Task: estimate the r2SCAN meta-GGA result for cubic BaSnO3 (+2.4% equibiaxial strain in (110)).
Answer: volume 14.7 A^3/atom
In the lab, unstrained BaSnO3 (Pm-3m) shows a volume of 13.87 Å³/atom (diffraction).

Task: estimate the LAK result for rock-salt GaN in Fm-3m.
Answer: volume 9.6 A^3/atom
As measured, GaN (P63mc) has a volume of 11.52 Å³/atom (diffraction).

Task: estimate the MACE-MPA-0 (machine-learned potential) result for Ga2S3 in #167.
Answer: volume 18.8 A^3/atom
When Ga2S3 (Cc) is measured, the volume is 21.34 Å³/atom (294 K, diffraction).

Task: estimate the PBE+D2 result for Sc2Ge2Te5 in #164.
Answer: volume 27.8 A^3/atom

Task: estimate the DFT (PBE) result for GeSiCSn in #156 (under 8 GPa).
Answer: volume 17.6 A^3/atom

Q: What does DFT (PBE) give for Na8InHg3Pb4 in #187 (+1.5% equibiaxial strain in (0001))?
A: The volume is 31.2 A^3/atom.

Q: What does RPBE give for ZrSi2O6 in #5 (under uniaxial strain of +1% in the [100] direction)?
A: The volume is 16.4 A^3/atom.

Q: What does PET-OMat-S (machine-learned potential) give for In2GaSb3 in #119?
A: The volume is 34.3 A^3/atom.